Calculated properties

compound  space group  method  high-frequency dielectric constant ε_∞ (r2SCAN)  expt.
MgSiO3  Pbcn  r2SCAN  2.68  MgSiO3 (Pbca): electronic permittivity = 2.69 (along b, 60 K, polarised infrared reflectance)